| formula | symmetry | case | method | remark | result | observed |
|---|---|---|---|---|---|---|
| Sn3Zr2SSe9 | P3m1, no. 156 | - | GW (G0W0 from HSE06) | - | theoretical lowest direct band-gap energy E_dir 1.545 eV | - |
| Al6P3AsSb2 | P3m1 | - | PET-MAD-S 1.6 (machine-learned potential) | without LO-TO splitting | highest phonon wavenumber at q = 0 (without LO–TO splitting) 447 1/cm | - |
| ZrNbPt2Pd4 | P4/mmm | - | rev-vdW-DF2 | - | enthalpy of formation -0.7 eV atom⁻¹ | - |
| YScNb3C4 | Cm | -2.4% biaxial strain in the (001) plane | r²SCAN | - | mean density of states in a window of roughly ±0.2 eV centred on EF 0.297 states/eV per atom; strain energy Es 22.91 meV atom⁻¹; mean in-plane normal stress in the tension-positive convention -11.67 GPa | - |
| Ta2MnPd9 | I4/mmm, no. 139 | I4/mmm order with 56% unlike pairs | r²SCAN | - | atomic volume 15 Å³/atom | - |
| Ca4Se3 | R-3m, no. 166 | - | rev-vdW-DF2 | - | enthalpy of formation -1.8 eV atom⁻¹ | - |
| Ir3RhCo6 | P3m1, no. 156 | - | mTASK | - | net magnetization 1.4 μB per atom | - |
| Cu2HgZrS2Te2 | C2, no. 5 | -2.25% uniaxial strain along [001] | revPBE0 | - | theoretical bandgap energy 1.7 eV | - |
| AuAgSn4 | I-4m2, no. 119 | - | BEEF-vdW | - | enthalpy of formation 0.0 eV atom⁻¹ | - |
| LiAg4Zn4 | I4/mmm, no. 139 | - | HISS | - | theoretical bandgap energy 0.0 eV | - |
| Ni6CoSi7 | P4/mmm | -0.5% biaxial strain in the (100) plane | r2SCAN+rVV10 | - | mean density of states in a window of roughly ±0.4 eV centred on EF 0.331 states/eV per atom | - |
| Ta4SnC2Se | P-6m2, no. 187 | - | MS2 | - | theoretical bandgap energy 0.0 eV | - |
| ordered In0.5Ga0.5S0.5Se0.5 | R3m, no. 160 | - | HSE06+D3 | - | atomic volume 26 Å³/atom | - |
| TaS2 | - | two-dimensional crystal, +1.2% uniaxial strain in its plane, at right angles to a shortest lattice vector | WC | - | mean density of states in a window of roughly ±0.2 eV centred on EF 0.786 states/eV per atom | - |
| AlAsO4 | C222_1, no. 20 | -3% biaxial strain in the (001) plane | SevenNet-l3i5 (machine-learned potential) | - | atomic volume 15 Å³/atom | unstrained AlAsO4 (P3121): volume = 13.66 Å³/atom (diffraction) |
| Hf6GaSi | P-6m2, no. 187 | - | PET-OMAD-S (machine-learned potential) | - | polycrystalline shear modulus in the Voigt-Reuss-Hill approximation 33.48 GPa; VRH-averaged elastic modulus E 91.56 GPa; c11 151.1 GPa; c12 120.4 GPa; c13 76.49 GPa; c33 186.7 GPa | - |
| scheelite-type LuVO4 | I4_1/a, no. 88 | +2.4% uniaxial strain along [100] | r²SCAN | - | atomic volume 11 Å³/atom | unstrained LuVO4 (I41/amd): volume = 12.80 Å³/atom (298 K, diffraction) |
| Mg2CdAs2O8 | P-1 | on the lattice of Mg2CuAs2O8 | GGA-PBEsol | - | theoretical lowest direct band-gap energy E_dir 2.784 eV | - |
| Fe7Al | I4/mmm | +1.2% biaxial strain in the (001) plane | GGA-PBEsol | - | lattice parameter a 4.003 angstrom; unit-cell parameter c 11.16 angstrom; ρ 7.757 g/cm^3; average nearest-neighbor distance ⟨dNN⟩ 2.418 angstrom; shortest Fe nearest-neighbour distance 2.400 angstrom; maximum distance from Fe to its first-shell neighbors 2.904 angstrom | - |
| La2AgSi | Fm-3m, no. 225 | - | HSE06 | - | enthalpy of formation -0.5 eV atom⁻¹ | - |
| TlGaF6 | R-3, no. 148 | - | r²SCAN | - | c33 84.07 GPa; c44 45.17 GPa; Poisson's ratio (Voigt–Reuss–Hill average) 0.211; longitudinal acoustic velocity (polycrystalline average) 3.330 km s⁻¹; speed of sound (shear waves, polycrystal) 2.014 km s⁻¹; Debye temperature derived from elastic moduli 280.0 K | - |
| Ge3Bi2Te6 | R3m, no. 160 | +0.75% uniaxial strain along [11-20] | HSE06 | - | theoretical bandgap energy 0.0 eV | unstrained Ge3Bi2Te6 (R-3m): band gap = 0.24 eV (0 K, intrinsic conductivity against temperature) |
| PbB2HfO6 | R-3, no. 148 | - | LAK | - | electron effective mass 0.71 m₀ | - |
| La3Rh2ZnGa2 | Ima2, no. 46 | - | HSE12s | - | theoretical bandgap energy 0.0 eV | - |
| Fe3CoPtNi7 | Pmmm, no. 47 | +0.5% biaxial strain in the (001) plane | GGA-PBEsol | - | net magnetization 1.3 μB per atom | - |
| HfZrWSe6 | P312, no. 149 | - | HSE06 | - | theoretical bandgap energy 0.0 eV | - |
| Ta4AlSn | I422, no. 97 | - | GGA-PBEsol | - | atomic volume 18 Å³/atom | - |
| Zr4NO | Pmmm | - | MACE-MPA-0 (machine-learned potential) | - | atomic volume 16 Å³/atom | - |
| Zr2Pt3Pd3 | Pmmm, no. 47 | - | r²SCAN | - | atomic volume 16 Å³/atom | - |
| ordered HfTaS2.5Se1.5 | P3m1, no. 156 | at 3 GPa | r2SCAN-L | - | mean density of states in a window of roughly ±0.4 eV centred on EF 0.336 states/eV per atom | - |
| HfMgTi2Bi2 | I4mm, no. 107 | - | mTASK | - | theoretical bandgap energy 0.0 eV | - |
| ScTiNi | P-62m, no. 189 | - | r²SCAN | - | lattice parameter a 6.308 angstrom; unit-cell parameter c 4.376 angstrom; ρ 5.005 g/cm^3; average nearest-neighbor distance ⟨dNN⟩ 2.466 angstrom | - |